Simulation summary

formula & symmetry & system & method & remark & result & experiment \\
\hline
BaZnO2 & Pna21, No. 33 & (100) surface, 12.6 Å thick & MS0 & doubtful: it includes the strain energy of another functional's geometry & specific surface energy 0.5 J/m² & - \\
Sr2Ca3Ir2 & P-1, No. 2 & - & SOGGA11 & - & theoretical bandgap 0.0 eV & - \\
Nb2Cu3Al & P63/mmc, No. 194 & (10-10) surface, 4.3 Å thick & DFT (PBEsol) & - & electron work function 4.1 eV & - \\
Mn3AlB4 & Pmmm, No. 47 & neutral missing Al atom (VAl), vs. pure elements, 32 atoms/cell & DFT (PBEsol) & - & formation energy 2.5 eV & - \\
Ta4Ru & I4/m & (100) surface, 10.8 Å film & r2SCAN+D3(BJ) & - & specific surface energy 3.4 J/m² & - \\
ordered Ba0.75Sr0.25 & - & film with its surfaces parallel to the (001) planes, roughly 14 Å in thickness, a {110} face of the cubic parent, outermost barium substituted with calcium & DFT (r2SCAN) & - & electron work function 2.5 eV & - \\
Be2Nd2SiO7 & P-421m & - & MACE-MPA-0+D3(BJ) (machine-learned potential) & - & volume per atom 11 Å3/atom & volume 11.31 Å³/atom (diffraction) \\
Ta2Sn3SSe9 & P1, No. 1 & neutral missing Se atom (VSe) (site 1 of 9), vs. pure elements, 30 atoms/cell & HSE06+D3(BJ) & doubtful: it includes the strain energy of another functional's geometry & formation energy 2.4 eV & - \\
RhNiAl2 & Fm-3m, No. 225 & (110) surface, 4.1 Å thick & hybrid DFT (HSE06) & - & theoretical bandgap 0.0 eV & - \\
Hf3Ta3Zr2V & R3 & - & DFT (PBEsol) & - & formation energy 0.1 eV/atom & - \\
Ti2SiO6 & Cc, No. 9 & - & DFT (PBEsol) & - & D_calc 2.407 g cm⁻³; mean NN distance 1.707 angstrom; lattice constant a 15.29 angstrom; b lattice parameter 5.275 angstrom; unit cell dimension c 9.763 angstrom; interaxial angle β in the conventional cell 129.6 deg & - \\
ordered Zr2.5Ti0.5Pt2Ni & Pm, No. 6 & - & MACE-MPA-0 (machine-learned potential) & - & bulk modulus B 138 GPa & - \\
ordered CdS0.5Te0.5 & Pmn21, No. 31 & neutral missing Cd atom (VCd) (next to 3 S and 1 Te), vs. pure elements, 32 atoms/cell & DFT (PBEsol) & - & formation energy 3.0 eV & - \\
TlCdSb & - & film with its surfaces parallel to the (010) planes, slab thickness of about 10 Å & HISS+SOC & - & theoretical lowest direct bandgap 0.748 eV & - \\
CaAu5Ga2 & Immm, No. 71 & - & r2SCAN-L & doubtful: it includes the strain energy of another functional's geometry & formation energy -0.3 eV/atom & - \\
LaAuZn2In & I-4m2 & (100) surface, 8.7 Å film & DFT (PBEsol) & - & electron work function 3.8 eV & - \\